Compound; Symmetry; Case; Method; Remark; Result; lab value
ordered CrBr0.5Cl2.5; -; nanosheet; PBE; -; magnetic moment per atom 0.75 μ_B/atom; -
monoclinic NbWGe2Si2 (100) surface; C2/m; d_slab = 16.3 Å; r2SCAN; -; specific surface energy 1.73 J/m2; -
GeSi5N8; R-3m; -; PBE+D3; -; "calculated maximum bandgap in the neighbourhood of the Fermi energy 2.396 eV; calculated E_LUMO − E_HOMO 2.396 eV"; -
C15b Laves phase MgCu4Sn; -; Al_Mg, on 1 of 4 sublattice sites; r2SCAN; -; density of states within about 0.4 eV of the Fermi energy 0.156 states/eV per atom; -
TaPtSi2; Pmn21; -; PBEsol; -; ΔH_f -0.46 eV per atom; -
In4TeSeS2; P3m1; -; PBE+D3(BJ); -; average volume per atom 29.1 Å³/atom; -
tetragonal LiInO2; I4_1/amd; -; r2SCAN; -; "lattice parameter a 4.333 Å; cell length c 9.292 Å; mass density 5.854 g/cm³; avg. NN distance r_NN 2.171 Å; shortest interatomic contact 2.171 Å"; a = 4.3, c = 9.32 Å (tetragonal α-LiFeO2 structure)
AlIn2GaN4; Cm; -; PBEsol; -; "mass density 6.066 g/cm³; avg. NN distance r_NN 1.968 Å; lattice parameter a 10.83 Å; b lattice parameter 6.676 Å; cell length c 7.904 Å; lattice angle β of the conventional cell 132.9 °"; -
tetragonal LuTaO4; I4_1/amd; -; MACE-MPA-0 (machine-learned potential); -; ΔH_f -3.34 eV per atom; -
rhombohedral PdAu2Cu3Sn6; R3; -; PET-MAD-S 1.6 (machine-learned potential); -; average volume per atom 20.4 Å³/atom; -
monoclinic KAgSiO3 (001) surface; C2/c; d_slab = 5.0 Å; r2SCAN; -; specific surface energy 0.09 J/m2; -
C54 TiGe2; Fddd; (100) surface, 11.2 Å film; SevenNet-0 (machine-learned potential); -; specific surface energy 0.95 J/m2; -
triclinic HfWO4 (100) surface; P-1; d_slab = 5.0 Å; PBE; -; "avg. NN distance r_NN 1.990 Å; height difference between the highest and lowest nuclei in the film 4.274 Å; shortest interatomic contact 1.942 Å"; -
orthorhombic BaF2; Pnma; -; HSE06@PBE; -; calculated min. direct gap 8.948 eV; BaF2 (Fm-3m): smallest direct gap 11.0 eV (far-UV reflectance)
trigonal MoSi3C4 (11-20) surface; P3m1; d_slab = 7.8 Å; PBE; -; "avg. NN distance r_NN 1.857 Å; height difference between the highest and lowest nuclei in the film 6.526 Å; shortest interatomic contact 1.762 Å"; -
rhombohedral ordered LiTa0.5Nb0.5O3; R3; N_O (site 1 of 2), on 1 of 24 sublattice sites; PBE; -; "calculated maximum bandgap in the neighbourhood of the Fermi energy 2.727 eV; calculated E_LUMO − E_HOMO 0.762 eV"; -
rhombohedral ordered Si0.125Ge0.875; R3; -; Tersoff (force field); -; mixing energy relative to Si and Ge in the Ia-3 structure 3.702 meV atom⁻¹; -
cubic ordered Sn0.5Ge2.5N4; F-43m; -; LAK; -; "calculated maximum bandgap in the neighbourhood of the Fermi energy 2.127 eV; calculated E_LUMO − E_HOMO 2.127 eV"; -
CdSn2O3; C2/m; (100) surface, 9.1 Å film; vdW-DF-C09; -; calculated min. direct gap 1.561 eV; -
monoclinic ordered GeS0.25Se0.5Te0.25; Pm; S_Se^{×} (site 1 of 2), 32-atom simulation cell, with respect to the elemental phases; rev-vdW-DF2; -; formation enthalpy -0.21 eV; -
CsCl-type KCl (110) surface; -; d_slab = 16.3 Å; PBE+D4; -; calculated min. direct gap 4.249 eV; bulk KCl (Fm-3m): band gap 8.7 eV
trigonal Hf2Nb3WN6; P3m1; V_W^{×}, 48-atom simulation cell, with respect to the elemental phases; PBE; -; formation enthalpy -0.92 eV; -
monoclinic ordered Mg0.25Cd0.5Zn0.25Te; Cm; -; PET-OMat-S (machine-learned potential); -; lowest zone-center optical phonon frequency (negative if imaginary) 31.43 cm^-1; -
rhombohedral ordered InTe0.5Se0.5; R3m; nanosheet, number of layers: 2; PBEsol+D3(BJ); -; calculated bandgap energy 0.70 eV; -
rhombohedral ordered CdS0.5Se0.5; R3m; Al_Cd (next to 1 S and 3 Se), -3% equibiaxial strain in (0001) ∥ cubic {111}, replacing 1 in every 14; PBEsol; -; "lattice parameter a 4.086 Å; cell length c 21.10 Å; avg. dopant–NN distance (4 neighbors) 2.369 Å; relative change in volume per atom -0.164 %"; -
orthorhombic TaMo (100) surface; Cmmm; d_slab = 9.6 Å; r2SCAN; -; density of states within about 0.2 eV of the Fermi energy 1.129 states/eV per atom; -
antiperovskite Sr3NSb; -; -; PBE; -; lattice parameter a 5.215 Å; a = 5.173 Å (Guinier powder XRD)
MnP2GeSe6; -; Se_P^{×} in a sheet, 30 atoms/cell; PBE; doubtful; electron work function 4.96 eV; -
β-Ga2O3; C2/m; -; PBE; doubtful: it includes the strain energy of another functional's geometry; ΔH_f -1.76 eV per atom; formation enthalpy -1079 kJ/mol
1T-PtSe2; P-3m1; sheet, 4 layers; PBE; doubtful; density of states within about 0.2 eV of the Fermi energy 0.196 states/eV per atom; -
LuAu2In; Fm-3m; Zn substituting for Au, 1 in 16; r2SCAN; -; substitution energy E_sub 0.77 eV; -
trigonal InGa5As6; P31m; -; PBEsol; -; ΔH_f -0.28 eV per atom; -